Simulation summary

| crystal | space group | case | method | remark | result | lab value |
|---|---|---|---|---|---|---|
| ordered Ge<sub>0.5</sub>Si<sub>0.5</sub>O<sub>2</sub> | F-43m | - | HSE06 | - | computed E<sub>g</sub>^dir 6.051 eV | - |
| ordered PbS<sub>0.8</sub>Se<sub>0.2</sub> | I-4m2 | - | B3LYP | - | computed band gap 1.5 eV | - |
| dimanganese arsenide (Mn<sub>2</sub>As) | P4/nmm | +1.2% strain applied along the [110] axis | PBEsol | - | mean atomic volume 13 A^3/atom | unstrained Mn2As (P4/nmm): volume 14.86 Å³/atom (diffraction) |
| Hf | Fm-3m | - | PET-OMat-S (machine-learned potential) | - | mean atomic volume 22 A^3/atom | Hf (P63/mmc): volume 22.38 Å³/atom (diffraction) |
| carborundum (SiC) | P3m1 | (10-10) in-plane biaxial strain of +3% | HSE06 | - | computed E<sub>g</sub>^dir 3.815 eV | unstrained SiC (3C, F-43m): smallest direct gap 5.8 eV (X5v-X1c critical point transition, assigned with band calculation, reflectivity) |
| HfNb2N3 | P-3m1 | - | PET-MAD-S 1.6 (machine-learned potential) | - | E<sub>f</sub> -1.4 eV atom⁻¹ | - |
| SiSe2 | Ibam | -3.6% uniaxial strain along [001] | PBE+D3 | - | mean atomic volume 28 A^3/atom | unstrained SiSe2 (Ibam): volume 28.25 Å³/atom (diffraction) |
| K<sub>6</sub>NbSe<sub>8</sub>V | R3 | - | r2SCAN | - | electron band mass 1.41 mₑ | - |
| ordered Sc<sub>0.5</sub>Al<sub>0.5</sub>N | P4/mmm | - | PBE | - | K<sub>0</sub> 212 GPa | - |
| WTi2VO8 | Pm | - | PBEsol | - | net magnetic moment μ 0.2 Bohr magnetons per atom | - |
| tungsten(IV) oxide (WO<sub>2</sub>) | P2<sub>1</sub>/c | - | PBE | - | mean atomic volume 10 A^3/atom | volume 11.09 Å³/atom (diffraction) |
| Pb3ZrHf2O9 | P4mm | - | LDA | doubtful: it includes the strain energy of another functional's geometry | E<sub>f</sub> -2.8 eV atom⁻¹ | - |